rhombohedral graphite (C) [R-3m, no. 166], substitutional nitrogen atom, 6.25% N substitution | PBEsol (remark: doubtful) | calculated largest spacing between adjacent energy levels near the Fermi level 0.227 eV; vs measured: undoped C (diamond, Fd-3m): band gap 5.47 eV
TiMo3Te8 [Pm] | PBE+D3(BJ) | average interlayer distance d 13.03 Å